Calculated properties

compound & symmetry & system & functional & remark & result & experiment \\
\hline
ordered Sr$_{0.5}$Ca$_{0.5}$AuIn & P$\bar{3}$m1 & - & GGA-PBEsol & - & density of states within about 0.2 eV of the Fermi level 0.548 states/eV per atom & - \\
AgCu & P4/mmm & -2% uniaxial strain along [100] & r²SCAN & doubtful: the k-mesh, or the interpolation on it, may be too coarse & density of states within about 0.2 eV of the Fermi level 0.275 states/eV per atom & - \\
MgPt$_{5}$Sn & P4/mmm & - & LDA & - & density of states within about 0.2 eV of the Fermi level 0.688 states/eV per atom & - \\
CoNiSi & P6$_{3}$/mmc & on the lattice of CoPdSi & r²SCAN & - & density of states within about 0.2 eV of the Fermi level 0.691 states/eV per atom; spin polarisation near the Fermi level -45.97 %; largest spin moment on one atom 1.023 μB & - \\
SrPt3B & P4mm & - & SCAN & - & density of states within about 0.2 eV of the Fermi level 0.352 states/eV per atom & - \\
C15 ScCo$_{2}$ & - & on the lattice of UCo2 & optB86b-vdW & - & density of states within about 0.2 eV of the Fermi level 1.286 states/eV per atom; spin polarisation near the Fermi level -32.11 %; largest spin moment on one atom 0.917 μB & - \\
Heusler FeCo2Ge & Fm-3m & - & GGA-PBEsol & doubtful: two programs disagree under PBEsol & density of states within about 0.2 eV of the Fermi level 1.104 states/eV per atom & - \\
Zr$_{4}$PtCu & I422 & - & BEEF-vdW & - & density of states within about 0.2 eV of the Fermi level 1.117 states/eV per atom & - \\
Pd$_{2}$Co$_{3}$Ni$_{2}$ & R3m & -1% biaxial strain in the (11-20) plane & r²SCAN & - & density of states within about 0.2 eV of the Fermi level 1.035 states/eV per atom; spin polarisation near the Fermi level -73.32 %; largest spin moment on one atom 2.048 μB & - \\
VCuSn$_{2}$ & P4/mmm & - & HSE & not the ground state; doubtful & density of states within about 0.2 eV of the Fermi level 0.471 states/eV per atom; mean Fermi velocity 8.189 10⁵ m/s & - \\
Rh$_{5}$Co & P$\bar{3}$m1 & +1% biaxial strain in the (0001) plane & BEEF-vdW & - & density of states within about 0.2 eV of the Fermi level 1.331 states/eV per atom; spin polarisation near the Fermi level -8.87 %; largest spin moment on one atom 1.758 μB & - \\
SrCaFePbO$_{6}$ & F$\bar{4}$3m & - & HSE & - & density of states within about 0.2 eV of the Fermi level 0.088 states/eV per atom; spin polarisation near the Fermi level 100 %; largest spin moment on one atom 3.689 μB & - \\
HfPtNi$_{2}$Al$_{4}$ & R3m & on the lattice of TiPtNi2Al4 & GGA-PBEsol & - & density of states within about 0.2 eV of the Fermi level 0.504 states/eV per atom & - \\
Sr2InBi5 & Cmmm & - & r2SCAN+SOC & - & density of states within about 0.2 eV of the Fermi level 0.546 states/eV per atom & - \\
Hf4AuHgC2 & P-6m2 & - & MS-B86bl & - & density of states within about 0.2 eV of the Fermi level 0.491 states/eV per atom & - \\
Au4Cu3In & I4/mmm & +1.6% uniaxial strain along [100] & r²SCAN & - & density of states within about 0.2 eV of the Fermi level 0.314 states/eV per atom; uniaxial stress, positive in tension 0.108 GPa & - \\
BeMn3Te4 & P-4m2 & on the lattice of BeZn3Te4 & EV93 & - & density of states within about 0.2 eV of the Fermi level 0.301 states/eV per atom; spin polarisation near the Fermi level -66.70 %; largest spin moment on one atom 4.313 μB & - \\
Si$_{3}$Se$_{4}$ & C2/m & - & GGA-PBEsol & - & density of states within about 0.2 eV of the Fermi level 0.297 states/eV per atom & - \\
SbInPAs & R3m & at 2 GPa & SCAN & - & density of states within about 0.2 eV of the Fermi level 0.187 states/eV per atom; mean Fermi velocity 5.206 10⁵ m/s & - \\
fluorite-type AuIn$_{2}$ & - & - & HISS & - & density of states within about 0.2 eV of the Fermi level 0.293 states/eV per atom; mean Fermi velocity 14.28 10⁵ m/s & - \\
LiSe$_{8}$ & Cm & - & rMS-RPBEl & doubtful: the average over energy may be far from the value at the Fermi level itself, and can even change the other way & density of states within about 0.2 eV of the Fermi level 0.255 states/eV per atom & - \\
rock salt ZrN & Fm$\bar{3}$m & +2.25% shear strain between [001] and [110] & SCAN & - & density of states within about 0.2 eV of the Fermi level 0.318 states/eV per atom; mean Fermi velocity 10.44 10⁵ m/s; energy relative to the unstrained cell 2.301 meV/atom; shear stress 2.767 GPa & - \\
TiWCo6 & Fm-3m & - & LDA & - & density of states within about 0.2 eV of the Fermi level 0.947 states/eV per atom & - \\
CoAg & P2$_{1}$/m & - & optB88-vdW & - & density of states within about 0.2 eV of the Fermi level 0.939 states/eV per atom; mean Fermi velocity 2.811 10⁵ m/s; spin polarisation near the Fermi level -66.49 %; largest spin moment on one atom 1.669 μB & - \\
cubic perovskite SrTaO$_{3}$ & Pm$\bar{3}$m & +1.5% biaxial strain in the (110) plane & GGA-PBEsol & - & density of states within about 0.2 eV of the Fermi level 0.229 states/eV per atom; energy relative to the unstrained cell 5.057 meV/atom; mean in-plane stress, positive in tension 4.175 GPa & - \\
Zr2Co2Sn & P4/mbm & +3% uniaxial strain along [001] & BEEF-vdW & - & density of states within about 0.2 eV of the Fermi level 0.958 states/eV per atom; energy relative to the unstrained cell 5.167 meV/atom; uniaxial stress, positive in tension 2.970 GPa & - \\
RuCu$_{3}$Ga$_{5}$ & I$\bar{4}$m2 & at 5 GPa & r²SCAN & doubtful & density of states within about 0.2 eV of the Fermi level 0.401 states/eV per atom & - \\
TaS$_{2}$ & R$\bar{3}$m & +2.25% shear strain between [11-20] and [0001] & MN12-L & - & density of states within about 0.2 eV of the Fermi level 0.495 states/eV per atom; mean Fermi velocity 5.358 10⁵ m/s & - \\
Ir$_{2}$HgGa & Fm$\bar{3}$m & - & GGA-PBEsol & - & density of states within about 0.2 eV of the Fermi level 0.342 states/eV per atom; mean Fermi velocity 6.881 10⁵ m/s; elastic constant C11 273.8 GPa; elastic constant C12 202.2 GPa; elastic constant C44 17.30 GPa & - \\
Zr$_{4}$NbCN$_{4}$ & R3m & +1.2% biaxial strain in the (0001) plane & r²SCAN & doubtful: the k-mesh, or the interpolation on it, may be too coarse & density of states within about 0.2 eV of the Fermi level 0.319 states/eV per atom & - \\
CrSe & P6$_{3}$/mmc & - & vdW-DF-cx & - & density of states within about 0.2 eV of the Fermi level 0.531 states/eV per atom; spin polarisation near the Fermi level 36.89 %; largest spin moment on one atom 3.849 μB & ordered moment = 2.9 μB (powder, for Cr, in the basal plane, neutron diffraction) \\
TiAgGa & P6$_{3}$/mmc & +1.5% biaxial strain in the (0001) plane & GGA-PBEsol & - & density of states within about 0.2 eV of the Fermi level 0.868 states/eV per atom; mean in-plane stress, positive in tension 3.847 GPa & - \\